Simulation summary

YTiSi (space group P4/nmm); MACE-MPA-0 (machine-learned potential); mean atomic volume: 20.3 Å³/atom
beta-cristobalite silicon dioxide (space group #122); mBEEF; mean atomic volume: 15.2 Å³/atom; vs observed: SiO2 (P3221): volume = 12.56 Å³/atom (diffraction)
Al3AsP2 (space group #119), at a pressure of 1 GPa; r2SCAN meta-GGA (remark: without LO-TO splitting); highest optical phonon frequency at Γ: 454 1/cm
Hf2Si2TaW (space group #115); DFT (PBEsol) (remark: doubtful: the cell and its end members may not have kept one structure); enthalpy of mixing ΔH_mix from the P4/nmm end members HfTaSi and HfWSi: -31.36 meV per atom
CsNa2O6RbTi2 (space group #38); MACE-MPA-0 (machine-learned potential); bulk modulus B0: 50 GPa
K2SnNbO6 (space group Fm-3m); DFT-LDA; mean atomic volume: 12.7 Å³/atom
BaMgSb2Sr (space group #36); r2SCAN meta-GGA; calculated direct gap Eg,dir: 1.139 eV
Cd2SeTe2Zn (space group #156); DFT-LDA; shear modulus (VRH average): 16.17 GPa; isotropic Young's modulus in the Voigt–Reuss–Hill (VRH) scheme: 43.81 GPa; C11: 71.45 GPa; C12: 37.71 GPa; C13: 36.55 GPa; C33: 88.82 GPa